First-principles data

According to PET-MAD-S 1.6+D3(BJ) (machine-learned potential), Na2HF in P4/mmm has a volume per atom of 12.2 A^3/atom.
At the HSE06 level, PtZrO4 in I41md shows a formation energy of -2.02 eV per atom.
At the r2SCAN level, SrPd2GaP in I4mm shows a volume per atom of 18.9 A^3/atom.
According to HSE06, ZrHf2PbO7 in P21/m has a calculated Eg^dir of 4.604 eV.
At the HSE06+D3 level, C3H9ClGe in P21/m (P = 4 GPa) shows a volume per atom of 8.9 A^3/atom.
According to revPBE0, TeSe in P1 (-0.5% uniaxial deformation along [100]) (remark: doubtful: the step to a band edge, which was taken from another method's bands, may not hold here) has a calculated energy band gap of 1.81 eV. In the lab, unstrained Se0.5Te0.5 (alloy, P3121) shows an optical gap of 0.75 eV (approximate, nominal composition, optical absorption).
According to HSE06+D3, VS2H in R3m (+3% uniaxial deformation along [1-100]) (remark: doubtful) has a CBM effective mass of 0.97 m_0.
At the BEEF-vdW level, Ti2WAl2 in C2/m shows a density of states within about 0.2 eV of the Fermi energy of 0.728 states/eV per atom.
According to HSE06, Ni2FeSe4 in C2/m (parallel spins) has a calculated energy band gap of 0.00 eV. As measured, Ni2FeSe4 (C2/m) has a band gap of 0 eV (metallic, no gap).
At the r2SCAN level, Ti4VGe3 in I4/mcm (-1.2% uniaxial strain along [110]) shows an average Poisson strain of 0.259 %.
According to PBEsol+SOC, Ni2Co3IrRu2 in Pmmm has a net magnetic moment μ of 0.69 Bohr magnetons per atom.
According to PBE0, Hg5ZnSTe5 in P3m1 has a calculated energy band gap of 0.56 eV.
At the LDA level, UB2C in R-3m shows a formation energy of -0.33 eV per atom.
According to PBEsol+SOC, GaFeCr2 in F-43m (remark: doubtful) has a density of states within about 0.2 eV of the Fermi energy of 0.868 states/eV per atom, a maximum site-projected spin moment of 1.252 Bohr magnetons and a magnitude of the largest atomic orbital magnetic moment of 0.030 Bohr magnetons.
At the r2SCAN level, Cu4Sc3 in I4/mmm ((001)-plane biaxial strain: +1.6%) shows a density of states within about 0.2 eV of the Fermi energy of 0.484 states/eV per atom, a spin polarization ratio near the Fermi energy of 26.68 %, a maximum site-projected spin moment of 0.323 Bohr magnetons, a strain energy of 2.958 meV per atom and a ⟨σ∥⟩ (tension positive) of 1.872 GPa.
According to HSE06, MgCd3S2Se2 in R3m (+1% biaxial strain in the (0001) plane) has a calculated energy band gap of 1.01 eV.
At the r2SCAN level, Al3Ga4P6As in R3m ((10-10)-plane biaxial strain: -0.5%) shows a direction-averaged hole mass mh (harmonic mean) of 0.356 m_0, a strain energy of 0.644 meV per atom and a ⟨σ∥⟩ (tension positive) of -0.934 GPa.
According to HSE06+D3, InGa2B3N6 in P-62m has a CBM effective mass of 0.39 m_0.
According to r2SCAN, Fe5CuSe8 in F-43m (remark: doubtful: the cell isn't fully relaxed) has a net magnetic moment μ of 1.13 Bohr magnetons per atom.
According to LDA, CoFe3 in Cmmm has a net magnetic moment μ of 2.21 Bohr magnetons per atom. When Fe0.75Co0.25 (alloy, Im-3m) is measured, the saturation moment per atom is 2.45 μB (magnetization).
According to PBEsol+SOC, PbPtDy in F-43m (remark: not the ground state) has a density of states within about 0.2 eV of the Fermi energy of 3.082 states/eV per atom, a maximum site-projected spin moment of 4.626 Bohr magnetons and a magnitude of the largest atomic orbital magnetic moment of 3.189 Bohr magnetons.
According to r2SCAN+SOC, Ga4Ta2Sc in I4/mmm ((001)-plane biaxial strain: +0.75%) has a density of states within about 0.2 eV of the Fermi energy of 0.354 states/eV per atom, a strain energy of 1.722 meV per atom and a ⟨σ∥⟩ (tension positive) of 2.154 GPa.
According to r2SCAN, Al6CuPt in P4/mmm (P = 6 GPa) has a density of states within about 0.2 eV of the Fermi energy of 0.333 states/eV per atom.
According to HSE06, Cu4KS3 in P4/mmm ((001)-plane biaxial strain: +1%) (remark: doubtful: the k-mesh, or the interpolation on it, may be too coarse) has a density of states within about 0.2 eV of the Fermi energy of 0.361 states/eV per atom, a strain energy of 1.128 meV per atom and a ⟨σ∥⟩ (tension positive) of 0.436 GPa.
According to PET-OMat-S (machine-learned potential), PtCo5Mn2 in P4mm (remark: without LO-TO splitting) has a highest phonon wavenumber at q = 0 (without LO–TO splitting) of 269 cm-1.
According to PBEsol, Pd5Ca in F-43m (same cell size and shape as SrPd5) has an average nearest-neighbor distance of 2.791 Å and a mean Ca-site bond distance (CN = 16) of 3.138 Å.
At the mBJ level, zinc-blende MgSe in F-43m (-1.5% biaxial strain in the (001) plane) shows a median of the optical transition energies of 7.384 eV.
According to HSE06, a sheet of PbFI has a calculated energy band gap of 3.23 eV.
At the PBEsol level, GaIn2BAs4 in I-42m shows a volume per atom of 22.5 A^3/atom.
At the optB88-vdW level, C6H8N3S5Re in P-1 (remark: doubtful: it includes the strain energy of another functional's geometry) shows a formation energy of -0.17 eV per atom.
According to PET-OMAD-S (machine-learned potential), Rb2O in Pnma has a volume per atom of 23.5 A^3/atom. As measured, Rb2O (Fm-3m) has a volume of 25.52 Å³/atom (diffraction).
At the AM05 level, AlYCO in P63mc shows a volume per atom of 13.3 A^3/atom.